Calculated properties

Experiment gives unstrained ZnTe (cubic, F-43m) a density of 5.72 g/cm³ (298 K). Experiment gives unstrained ZnTe (hexagonal high-temperature form, P63mc) a = 4.31, c = 7.09 Å (high-temperature form, above 430 C). According to PBE, wurtzite zinc telluride (ε$_{biax}$ = +0.5% in the (0001) plane) has a length of lattice vector a of 4.381 Å, a unit cell dimension c of 7.157 Å, a crystal density of 5.386 g/cm3, a nearest-neighbor distance averaged over all atoms of 2.683 Å, a shortest Te nearest-neighbour distance of 2.683 Å and a maximum first-shell bond length around tellurium of 2.683 Å.

At the HSE06@PBE level, CdZnS$_2$ [P$\bar{6}$m2] (initial space group Amm2) shows a calculated minimum direct band gap of 1.851 eV.

As measured, BaFeO3 (Pm-3m) has a bulk modulus of 120 GPa (powder X-ray diffraction in a diamond-anvil cell to 50 GPa). According to r2SCAN, cubic BaFeO3 [Pm-3m] has an incompressibility of 160 GPa.

At the PBEsol level, HfGeO4 [I41/a] (remark: without LO-TO splitting) shows a highest Γ-point phonon frequency of 773 cm⁻¹.

According to revPBE, NbIrAl$_2$ [I$\bar{4}$m2] has an atomic volume of 15.7 Å^3/atom.

According to PBEsol, HfZr2SiO8 [I-4] (remark: doubtful) has an electron band mass of 2.70 m₀.

At the r2SCAN level, TiVGe$_4$ [F222] ([010] axis strained uniaxially by +3%) shows a density of electronic states g(E) within roughly 0.2 eV on either side of the Fermi level of 0.449 states/eV per atom, a ΔE vs. the undeformed cell of 9.018 meV/atom and a uniaxial stress σ (positive in tension) of 5.809 GPa.

At the MACE-MPA-0 (machine-learned potential) level, AgCd$_2$GaO$_4$ [P2/m] (remark: without LO-TO splitting) shows a highest Γ-point phonon frequency of 472 cm⁻¹.

In experiments on Al0.75Ga0.25N (alloy, wurtzite, P63mc), the band gap is 5.25 eV (film, 300 K, deep-UV photoluminescence). According to HSE06@PBE, Al$_3$GaN$_4$ [Pm$\bar{3}$m] (ε$_{biax}$ = +2.25% in the (001) plane) has a calculated minimum direct band gap of 2.888 eV.

At the r2SCAN+rVV10 level, GaLuO3 [P63/mmc] shows an atomic volume of 12.8 Å^3/atom.

According to r2SCAN, Hf$_2$Ge [I4/mcm] (ε$_{biax}$ = +1.5% in the (100) plane) has a density of electronic states g(E) within roughly 0.2 eV on either side of the Fermi level of 0.350 states/eV per atom and a mean in-plane stress (negative in compression) of 4.327 GPa.

At the r2SCAN level, ZrCuSiAs [P4/nmm] (ε$_{biax}$ = -1% in the (001) plane) shows a density of electronic states g(E) within roughly 0.2 eV on either side of the Fermi level of 0.164 states/eV per atom, a ΔE vs. the undeformed cell of 2.732 meV/atom and a mean in-plane stress (negative in compression) of -2.620 GPa.

Experimentally, Al2O3 (α, R-3c) at ambient pressure has a band gap of 8.7 eV (single crystal). According to PBE, α-aluminum(III) oxide [R$\bar{3}$c] (under 10 GPa) has a calculated energy gap of 6.34 eV.

According to PBE, BaHgS2 [R-3m] has an E$_f$ of -1.22 eV/atom.

According to WC, LiLaSnP2 [Pmmm] has a density of electronic states g(E) within roughly 0.2 eV on either side of the Fermi level of 0.300 states/eV per atom.

According to r2SCAN, Ru$_2$Co$_3$Ni$_3$ [P4mm] (remark: doubtful: it includes the strain energy of another functional's geometry) has an E$_f$ of 0.13 eV/atom.

According to SCAN, Hf$_2$ZrSiO$_8$ [P2] has an electron band mass of 0.92 m₀.

According to PET-MAD-S 1.6 (machine-learned potential), Cr$_3$TaCN$_3$ [P3m1] (remark: without LO-TO splitting) has a highest Γ-point phonon frequency of 721 cm⁻¹.

At the PET-OMat-S (machine-learned potential) level, Ge$_3$SSe$_2$ [Immm] shows an E$_f$ of -0.20 eV/atom.

At the PBE+D3(BJ) level, AlB$_7$N$_7$P [Imm2] shows an atomic volume of 10.2 Å^3/atom.

At the AM05 level, RuSi$_2$ [Fm$\bar{3}$m] shows a lowest q = 0 optical phonon frequency ν$_{opt}$ (minus sign if imaginary) of 272.0 cm⁻¹.

According to GFN1-xTB (tight binding), PbGeSi6 [P3m1] has a lowest q = 0 optical phonon frequency ν$_{opt}$ (minus sign if imaginary) of 34.94 cm⁻¹.

According to GFN1-xTB (tight binding), W$_3$MoS$_8$ [Imm2] ([100] axis strained uniaxially by -4.5%) has an atomic volume of 16.6 Å^3/atom.

According to rev-vdW-DF2, TaNbVSi6 [P2] has a calculated energy gap of 0.00 eV.

According to PBE, GeSiO$_4$ [Ima2] (in the SnSiO$_4$ lattice) has a nearest-neighbor distance averaged over all atoms of 1.715 Å and a mean bond length between the Ge site and its 4 nearest neighbours of 1.798 Å.

At the r2SCAN+D3(BJ) level, TiPt$_3$SSe$_7$ [Pm] ([010] axis strained uniaxially by +0.8%) shows a maximum first-shell bond length around titanium of 2.725 Å and an average lateral strain of -0.327 %.

At the PBEsol level, Ga$_4$PSb$_2$As [Pm] shows an atomic volume of 24.7 Å^3/atom.

At the GFN1-xTB (tight binding) level, ZrMo$_3$S$_8$ [Pmm2] (ε$_{biax}$ = -1.2% in the (010) plane) (remark: doubtful: it relaxed to a cell whose proportions differ from the given one's by over 8%) shows a ΔE vs. the undeformed cell of 2.980 meV/atom and a mean in-plane stress (negative in compression) of -2.181 GPa.

In the lab, unstrained PtSn (NiAs type, P63/mmc) shows a = 4.1, c = 5.43 Å. In the lab, unstrained PtSn (niggliite, nickeline group, P63/mmc) shows a density of 13.18 g/cm³. According to PBEsol, NiAs-type PtSn ([1$\bar{1}$00] axis strained uniaxially by -1%) has a length of lattice vector a of 4.102 Å, a unit cell dimension c of 5.445 Å, a crystal density of 13.03 g/cm3, a nearest-neighbor distance averaged over all atoms of 2.731 Å, a shortest Sn nearest-neighbour distance of 2.739 Å and a maximum first-shell bond length around tin of 2.741 Å.

In experiments on CaMoO3 (perovskite type, Pnma), the density is 5.171 g/cm³ (X-ray cell volume). At the PBEsol level, cubic perovskite CaMoO$_3$ shows a crystal density of 5.114 g/cm3, a nearest-neighbor distance averaged over all atoms of 2.117 Å, a length of lattice vector a of 3.909 Å and a mean bond length between the Ca site and its 12 nearest neighbours of 2.764 Å.

At the PBEsol level, a sheet of WTe2 (+1% uniaxial strain in its plane, at right angles to a shortest lattice vector) shows a work function of 4.40 eV.

At the PBE level, GeSi7C8 [R3m] (-3% uniaxial strain along [0001], other dimensions held) shows an electron band mass of 0.42 m₀.